{"compound": "CsHS", "space_group": "No. 11", "method": "BEEF-vdW", "volume [Å³ per atom]": 33.4}
{"compound": "LiZn2GaS4", "space_group": "I-42m", "system": "at 10 GPa", "method": "DFT (PBEsol)", "static permittivity": 7.7}
{"compound": "TlCu3O2", "space_group": "No. 3", "method": "HISS", "computed band gap [eV]": 1.24}
{"compound": "Ru4PtNi", "space_group": "No. 65", "system": "on the lattice of Fe4PtNi", "method": "r2SCAN meta-GGA", "density of states within about 0.2 eV of the Fermi level [states/eV per atom]": 0.889}
{"compound": "Nb5Ga", "space_group": "No. 10", "method": "HSE06 hybrid DFT", "bulk modulus [GPa]": 177}
{"compound": "YNi2Ga", "space_group": "No. 194", "method": "SevenNet-0 (machine-learned potential)", "shear modulus (Hill average) [GPa]": 31.12, "Young's modulus (Hill average) [GPa]": 83.59, "elastic constant C11 [GPa]": 150.9, "elastic constant C12 [GPa]": 88.13, "elastic constant C13 [GPa]": 59.18, "elastic constant C33 [GPa]": 107.6}
{"compound": "Ta2WSi2", "space_group": "No. 127", "method": "r2SCAN meta-GGA", "resistivity from phonons at 300 K (in the basal plane) [μΩ cm]": 37.36, "resistivity from phonons at 300 K (along c) [μΩ cm]": 47.83, "electron-phonon coupling constant λ": 0.639, "electrons' mean free path at 300 K [nm]": 3.839}
{"compound": "YGaTe3", "space_group": "Cmc21", "method": "BEEF-vdW", "hole mass (harmonic mean over directions) [m_e]": 0.378}
{"compound": "MgZn3STe3", "space_group": "R3m", "system": "on the lattice of CdZn3STe3", "method": "PBEsol+U+SOC", "computed band gap [eV]": 0.94}
{"compound": "Mo5W", "space_group": "P4/mmm", "system": "on the lattice of Ta5W", "method": "optB86b-vdW", "density of states within about 0.2 eV of the Fermi level [states/eV per atom]": 0.629}
{"compound": "Sc2GaN3", "space_group": "No. 47", "method": "DFT-LDA", "volume [Å³ per atom]": 10.4}
{"compound": "AgTlGeCl6", "space_group": "No. 149", "method": "DFT (PBEsol)", "mean electron mass [electron masses]": 1.14}
{"compound": "Ga3AlN4", "space_group": "No. 160", "system": "-0.8% uniaxial strain along [11-20]", "method": "r2SCAN meta-GGA", "energy relative to the unstrained cell [meV/atom]": 0.693, "uniaxial stress, positive in tension [GPa]": -2.501}
{"compound": "YNi2B2C", "space_group": "No. 139", "method": "r2SCAN meta-GGA", "resistivity from phonons at 300 K (in the basal plane) [μΩ cm]": 32.53, "resistivity from phonons at 300 K (along c) [μΩ cm]": 45.48, "electron-phonon coupling constant λ": 0.798, "electrons' mean free path at 300 K [nm]": 3.417, "experiment": "resistivity = 50 μΩ cm (polycrystal, 300 K, four-probe), resistivity = 36 μΩ cm (single crystal, 300 K)"}
{"compound": "Ta2Al", "space_group": "No. 189", "method": "PET-MAD-S 1.6 (machine-learned potential)", "lowest optical phonon at the zone centre (negative if imaginary) [cm⁻¹]": 61.33}
{"compound": "GeAs2STe3", "space_group": "R3m", "method": "rVV10", "remark": "without LO-TO splitting", "top optical phonon [cm⁻¹]": 211}
{"compound": "Ba3PtAu2Sb3", "space_group": "No. 155", "system": "on the lattice of Ba3PtAu2As3", "method": "r2SCAN meta-GGA", "mean distance to the nearest neighbour [Å]": 2.860, "mean distance from the Sb site to its 3 nearest neighbours [Å]": 2.578}
{"compound": "In3Ga4P6As", "space_group": "No. 160", "system": "+3% biaxial strain in the (0001) plane, other dimensions held", "method": "DSH", "computed smallest direct gap [eV]": 1.241}
{"compound": "Pb5SiC2", "space_group": "No. 160", "method": "r²SCAN+rVV10", "computed band gap [eV]": 0.00}
{"compound": "Al2In2P2AsSb", "space_group": "P1", "method": "evGW0@r²SCAN", "computed band gap [eV]": 1.67}
{"compound": "Ba2ScSbO6", "space_group": "No. 225", "method": "MACE-MPA-0 (machine-learned potential)", "energy of formation [eV per atom]": -2.82}
{"compound": "AuAgIn3Sn", "space_group": "Pmm2", "system": "at 3 GPa", "method": "HSE06 hybrid DFT", "volume [Å³ per atom]": 23.4}
{"compound": "SnWPt2S4Se4", "space_group": "No. 12", "method": "rVV10", "volume [Å³ per atom]": 22.1}
{"compound": "Ra3CaO4", "space_group": "Cmmm", "method": "r2SCAN meta-GGA", "computed band gap [eV]": 1.96}